Computed values

* calcium dichloride (CaCl2) [Fm-3m, #225], neutral vacancy on the Cl sublattice, 24-atom cell: DFT-PBEsol net spin magnetic moment per cell 1 μB, max. atomic spin moment m_s 0.042 μB
* ZrNbW2N4 [Pmm2, #25], neutral vacancy on the N sublattice (next to 2 Nb, 3 W and 1 Zr), 32-atom cell: DFT-PBEsol near-Fermi-level density of states (DOS, window half-width ≈ 0.4 eV) 0.301 states/eV per atom
* rock-salt scandium mononitride [Fm-3m, #225], (001) face, 6.8 Å film: r2SCAN+D3(BJ) γ_surf 1.70 J/m2
* covellite CuS [P63/mmc], (0001) surface, 5.4 Å film: DFT-PBEsol γ_surf 0.77 J/m2
* In2AlGaP4 [Cm, #8]: SevenNet-l3i5 (machine-learned potential) volume per atom 23.5 A^3/atom
* W3GeSi5 [Fmm2, #42], vanadium dopant on a W site (next to 1 Ge and 9 Si), 1 in 9: DFT-r2SCAN (remark: doubtful) near-Fermi-level density of states (DOS, window half-width ≈ 0.4 eV) 0.169 states/eV per atom
* Ta2WN3 [P-62m, #189]: PET-MAD-S 1.6 (machine-learned potential) formation enthalpy -1.02 eV per atom
* ordered Sb2Se1.5Te1.5 [Cm, #8]: DFT (LDA) volume per atom 28.6 A^3/atom
* GaSe [P-6m2], sheet, 2 layers: DFT (LDA) ionization energy 5.67 eV; vs expt.: GaSe (P-6m2): ionisation energy 5.4 eV (ultraviolet photoemission in ultrahigh vacuum)
* ordered Ga0.5Al0.5N [P4/mmm, #123], neutral vacancy on the Ga sublattice, under +0.8% of biaxial strain in the (001) plane, 32-atom cell, from the pure elements: DFT (LDA) (remark: doubtful: it includes the strain energy of another functional's geometry) energy of formation 4.58 eV
* PtSeTe [P3m1], (11-20) surface, 5.9 Å film: DFT-PBEsol mean nearest-neighbour distance 2.510 Å, distance between the top and bottom atomic planes of the slab 3.723 Å, smallest interatomic separation 2.430 Å
* ordered CdS0.6Se0.4 [I-4m2, #119], Ag dopant on a Cd site (next to 2 S and 2 Se), 20% Ag: WC theoretical largest gap near E_F 0.314 eV, theoretical highest occupied to lowest unoccupied eigenvalue gap 0.000 eV
* OsSe2 [Pa-3], (001) surface, 5.9 Å film: PW91 CBM depth below vacuum 4.55 eV
* CsKS [F-43m, #216]: DFT-PBEsol volume per atom 38.2 A^3/atom
* TaNbAl6 [C2/m]: DFT-PBE near-Fermi-level density of states (DOS, window half-width ≈ 0.2 eV) 0.145 states/eV per atom
* diamond cubic elemental silicon, (001) face, 8.2 Å film, hydrogen-capped: DFT-PBEsol theoretical minimum direct energy gap 1.377 eV; vs expt.: bulk Si (diamond structure, Fd-3m): smallest direct gap 3.35 eV (at Gamma point)
* Ti3V2Si3 [P63/mcm, #193]: DFT-PBE volume per atom 14.5 A^3/atom
* Sn2GeSeTe2 [P3m1, #156]: PET-OMat-S (machine-learned potential) volume per atom 30.0 A^3/atom
* Fe3Co2Pd [Cmmm, #65], (100) face, 6.0 Å film: DFT-PBE theoretical E_g 0.00 eV
* GeSiO4 [Cmmm]: DFT-PBEsol theoretical minimum direct energy gap 2.898 eV
* Ti3PdSi4 [Pm, #6], Bi dopant on a Si site (site 4 of 4), 6.25% Bi: TPSS near-Fermi-level density of states (DOS, window half-width ≈ 0.4 eV) 0.563 states/eV per atom
* Sr2Pt5Cd5 [Amm2, #38]: DFT-PBEsol near-Fermi-level density of states (DOS, window half-width ≈ 0.4 eV) 0.407 states/eV per atom
* Pb4SSeTe2 [C2/m], (010) surface, 6.6 Å film: DFT-r2SCAN (remark: doubtful: it includes the strain energy of another functional's geometry) γ_surf 0.53 J/m2
* B4N2PAs [P3m1, #156]: DFT-PBE incompressibility 196 GPa
* NbSnS4 [P2/m]: PBE+D3(BJ) a-axis length 5.603 Å, lattice parameter b 3.507 Å, c-axis lattice parameter 6.448 Å, density 4.455 g/cm³, mean nearest-neighbour distance 2.494 Å, lattice angle β of the conventional cell 90.70 degrees
* RuNiGe2 [P4/mmm, #123]: DFT-PBEsol elastic Debye temperature θ_D 313.2 K
* marcasite iron ditelluride [Pnnm, #58]: DFT-PBEsol a-axis length 5.174 Å, lattice parameter b 6.162 Å, c-axis lattice parameter 3.834 Å, density 8.451 g/cm³, mean nearest-neighbour distance 2.515 Å, average bond length from Te to its 3 closest atoms 2.524 Å; vs expt.: a = 5.26 Å (ε, oP6, on the paper's own axes), density 8.094 g/cm³ (frohbergite, X-ray)
* Sc5AlN6 [P2/m, #10], neutral vacancy on the Sc sublattice (site 2 of 3), 24-atom cell: DFT-r2SCAN mean outward relaxation of the nearest neighbours around the defect 0.095 Å, displacement d_max of the most displaced host atom 0.111 Å
* TiO2(B) [C2/m], (100) surface, 11.8 Å film: DFT (LDA) (remark: doubtful: it includes the strain energy of another functional's geometry) γ_surf 0.95 J/m2; vs expt.: TiO2 (rutile, P42/mnm): mean surface energy 2.2 J/m² (calorimetry)
* nevskite (bismuth monoselenide) [P-3m1, #164], Sb dopant on a Bi site (site 1 of 3), 1 in 18: rev-vdW-DF2 energy of substitution 0.01 eV
* RbO [Immm, #71], (010) face, 11.9 Å film: HSE06@PBE CBM depth below vacuum 1.23 eV
* ZrSnS3Se [P3m1], neutral S vacancy (site 3 of 3), 24-atom cell: PBE+D3(BJ) mean outward relaxation of the nearest neighbours around the defect 0.013 Å, displacement d_max of the most displaced host atom 0.698 Å